In the lab, unstrained GeO2 (P42/mnm) shows a volume of 9.26 Å³/atom (diffraction).
Q: What does rigid-ion Morse (force field) give for rutile germanium dioxide (-3.6% uniaxial deformation along [001])?
A: The cell volume per atom is 9.3 Å3/atom.

Task: estimate the PBEsol result for orthorhombic ZnSnPAs (I2_12_12_1) (-1.5% uniaxial deformation along [001]).
Answer: cell volume per atom 23.5 Å3/atom

Q: What does HSE06 give for tetragonal YCd4SbO4 (P4/mmm)?
A: The computed energy gap is 0.58 eV.

Task: estimate the PET-OMAD-S (machine-learned potential) result for cubic MoV2 (Fd-3m).
Answer: enthalpy of formation 0.00 eV per atom

Task: estimate the PBE result for monoclinic In2YAlN4 (Cm) (remark: without LO-TO splitting).
Answer: highest phonon wavenumber at q = 0 (without LO–TO splitting) 620 1/cm

Task: estimate the LDA (VWN) result for orthorhombic MgMnF4 (Cmmm) (+2% uniaxial deformation along [010]).
Answer: largest local spin magnetic moment μ_spin 4.410 Bohr magnetons

Q: What does TPSS give for tetragonal Mg2SSe (P-4m2)?
A: The computed energy gap is 2.96 eV.

Q: What does PBE give for monoclinic CoPdSi2 (P2_1) (ε_biax = +1% in the (001) plane)?
A: The longest center-to-vertex distance in the Pd coordination polyhedron is 2.888 Å and the out-of-plane strain ε_⊥ for the (001) orientation is -1.239 %.

Q: What does PBE+U give for orthorhombic CsScMnF6 (Imma)?
A: The unit-cell edge length a is 7.700 Å, the lattice parameter b is 7.833 Å and the lattice parameter c is 11.05 Å.

Task: estimate the MACE-MPA-0 (machine-learned potential) result for V2W2CN3 (Pmm2).
Answer: enthalpy of formation -0.43 eV per atom

Q: What does PBE give for orthorhombic Pb2ZrTiO6 (PZT 50/50) (Pmm2) (ε_biax = +0.5% in the (001) plane)?
A: The computed E_g^dir is 2.341 eV.

Q: What does PW91 give for hexagonal Na3Cl2Br (P-6m2) (ε_biax = +1.5% in the (0001) plane)?
A: The cell volume per atom is 25.1 Å3/atom.

Task: estimate the MS2 result for rock salt germanium monosulfide (Fm-3m).
Answer: longitudinal acoustic velocity (polycrystalline average) 5.584 km/s, transverse sound velocity v_t of the polycrystalline aggregate 3.400 km/s and θ_D from the mean sound velocity 415.7 K

In experiments on H2O (C2221), a = 4.5, b = 7.8, c = 5.56 Å (diffraction, on the paper's own axes). In experiments on H2O (ice, P63/mmc), the density is 0.91 g/cm³ (273 K).
Task: estimate the r²SCAN+D3(BJ) result for orthorhombic H2O (water) (C222_1).
Answer: density 1.195 g/cm3, mean nearest-neighbor separation 1.065 Å, unit-cell edge length a 4.329 Å, lattice parameter b 7.083 Å, lattice parameter c 6.531 Å and smallest separation between any hydrogen atom and another atom 0.995 Å

Experimentally, unstrained SrZrO3 (Pnma) has a volume of 13.79 Å³/atom (diffraction).
Task: estimate the rigid-ion Morse (force field) result for tetragonal strontium zirconate (ε_biax = +2.4% in the (001) plane).
Answer: cell volume per atom 14.7 Å3/atom

Task: estimate the PBE result for AgCu4Al5 (C2/m) (+3.6% uniaxial strain along [010], other dimensions held).
Answer: density of states within about 0.2 eV of the Fermi energy 0.230 states/eV per atom, elastic strain energy 10.50 meV atom⁻¹ and uniaxial stress (tension positive) 6.173 GPa

As measured, unstrained SiC (cubic, F-43m) has a smallest direct gap of 6.0 eV (300 K).
Task: estimate the LDA result for 4H-SiC (P63mc) (-1% biaxial strain in the (0001) plane).
Answer: computed E_g^dir 3.357 eV

Q: What does PBEsol give for ZnAl (Pm-3m)?
A: The density of states within about 0.2 eV of the Fermi energy is 0.358 states/eV per atom, the Fermi velocity averaged over the Fermi surface is 16.72 10⁵ m/s and the energy relative to the Cm phase is 103.0 meV atom⁻¹.

Q: What does WC give for cubic Zn3In (Pm-3m)?
A: The density of states within about 0.2 eV of the Fermi energy is 0.299 states/eV per atom and the Fermi velocity averaged over the Fermi surface is 15.61 10⁵ m/s.

Measurements on unstrained ZnS (4H, P63mc) find a band gap of 3.85 eV.
Task: estimate the GW (G0W0 from PBE) result for 4H-zinc sulfide (ε_biax = -4.5% in the (0001) plane).
Answer: computed energy gap 3.07 eV

Task: estimate the r²SCAN result for monoclinic IrPt4Al7 (P2/m).
Answer: cell volume per atom 17.1 Å3/atom

Experimentally, unstrained AgCl (Fm-3m) has a smallest direct gap of 5.15 eV.
Q: What does HSE06@PBE give for B1 silver chloride (applied [001]–[110] shear of +3%)?
A: The computed E_g^dir is 4.466 eV.

Q: What does PBE+D3(BJ) give for defect chalcopyrite HgGa2S4 (I-4)?
A: The m_e* is 0.20 m_0.

Q: What does HSEsol give for tetragonal Hf2ZrTiO8 (P-42m)?
A: The computed energy gap is 5.08 eV.